[PBEsol+D3] β-cristobalite-type GeO2 in I-42d: volume = 15 Å^3/atom; vs experimental value: GeO2 (P42/mnm): volume 9.21 Å³/atom (diffraction)